{"formula": "Pd2Au", "sg": "I4/mmm", "case": "neutral B interstitial, 27-atom cell", "xc": "rev-vdW-DF2", "density of states within about 0.4 eV of the Fermi energy [states/eV per atom]": 1.014}
{"formula": "Y2CoNi4Ge3", "sg": "P-4m2", "xc": "DFT-PBEsol", "remark": "doubtful: it relaxed to a cell whose proportions differ from the given one's by over 8%", "density of states within about 0.4 eV of the Fermi energy [states/eV per atom]": 0.816, "spin polarization near the Fermi level [%]": -20.06, "maximum local spin moment [Bohr magnetons]": 1.590}
{"formula": "Pb3NiY5", "sg": "No. 193", "case": "Co_Ni defect, sublattice concentration 1/4", "xc": "DFT-HSE06", "density of states within about 0.4 eV of the Fermi energy [states/eV per atom]": 0.495}
{"formula": "Sn3PtBa", "sg": "No. 107", "case": "Sb_Sn defect (8-fold site), sublattice concentration 1/15", "xc": "vdW-DF3-opt2", "density of states within about 0.4 eV of the Fermi energy [states/eV per atom]": 0.352}
{"formula": "UFe2B6", "sg": "Immm", "case": "Ni substituting for Fe, 16.7% Ni", "xc": "DFT-r2SCAN", "density of states within about 0.4 eV of the Fermi energy [states/eV per atom]": 0.527, "spin polarization near the Fermi level [%]": 28.88, "net spin magnetisation per cell [Bohr magnetons]": 8.384, "maximum local spin moment [Bohr magnetons]": 1.703}
{"formula": "MoTa2ZrS8", "sg": "No. 25", "case": "neutral Mo_Ta defect (site 2 of 2), cell size N_atoms = 24", "xc": "DFT-PBEsol", "density of states within about 0.4 eV of the Fermi energy [states/eV per atom]": 0.410, "net spin magnetisation per cell [Bohr magnetons]": 0.000, "maximum local spin moment [Bohr magnetons]": 0.000}
{"formula": "PdSc3O", "sg": "No. 63", "case": "neutral Vac_Sc defect (15-fold site), cell size N_atoms = 30", "xc": "DFT-HSE06", "density of states within about 0.4 eV of the Fermi energy [states/eV per atom]": 0.568}
{"formula": "Al8Fe4Ca", "sg": "No. 12", "xc": "TASK", "density of states within about 0.4 eV of the Fermi energy [states/eV per atom]": 0.429, "spin polarization near the Fermi level [%]": -43.66, "maximum local spin moment [Bohr magnetons]": 2.331, "measured": "Al8Fe4Ca (I4/mmm): ordered moment 0.714 μB (for Fe, 4 K, neutron powder diffraction)"}